First-principles data

We ran GGA-PBE on Cs2Cd2Cl3Br3 in P-6m2 (+3% biaxial strain in the (10-10) plane, other dimensions held) and found that its computed direct band gap is 3.073 eV.

When ordered In0.5Al0.5P in P3m1 is calculated with PBEsol+D3(BJ), the computed direct band gap is 1.724 eV. Experiment gives In0.5Al0.5P (alloy, F-43m) a smallest direct gap of 2.69 eV (film, 5 K).